{"compound": "diopside (MgCaSi2O6)", "method": "PBE+D3", "formation enthalpy [eV per atom]": -3.01, "lab value": "formation enthalpy -3203.2 kJ/mol (diopside, 298 K)"}
{"compound": "beta-GaS", "space_group": "P63/mmc", "system": "on the r2SCAN+rVV10 structure", "method": "r2SCAN meta-GGA", "ε_inf": 5.86, "lab value": "electronic permittivity 7.2 (in the basal plane, at 295 K, by far-infrared transmission, on a single crystal)"}
{"compound": "GaTlTe2", "space_group": "I4/mcm", "method": "HSE06, corrected for spin-orbit coupling", "formation enthalpy [eV per atom]": -0.42}
{"compound": "Sn7Ru3", "space_group": "Im-3m", "method": "PBE0", "unit-cell parameter a [angstrom]": 9.340, "lab value": "a = 9.35 Å (D8f)"}